DFT results

Compound	Space group	Case	experimental value	Method	Result
cadmium chromium selenide	No. 227	with the lattice vectors of CdCr<sub>2</sub>S<sub>4</sub>	-	DFT (PBEsol)	c<sub>11</sub> 142.6 GPa; c<sub>12</sub> 144.0 GPa; c<sub>44</sub> 26.07 GPa; maximum site-projected spin moment 2.601 Bohr magnetons
AlN	F-43m	+1.6% biaxial strain in the (001) plane	AlN (F-43m): smallest direct gap 5.93 eV (film, spectroscopic ellipsometry)	GW (G0W0 from PBE)	calculated E<sub>g</sub> (direct) 5.345 eV
ordered Sc<sub>0.5</sub>Al<sub>0.5</sub>N	No. 156	-	-	PET-OMat-S (machine-learned potential)	cell volume per atom 12.6 Å^3/atom
Mg3FeSi2O8	Pmc21	+2% biaxial strain in the (001) plane	-	r2SCAN meta-GGA	a 6.137 Å; cell length b 4.844 Å; cell length c 10.07 Å; density 3.473 g/cc; mean nearest-neighbour distance 1.764 Å; minimum first-shell coordination distance d<sub>min</sub> of Mg 2.038 Å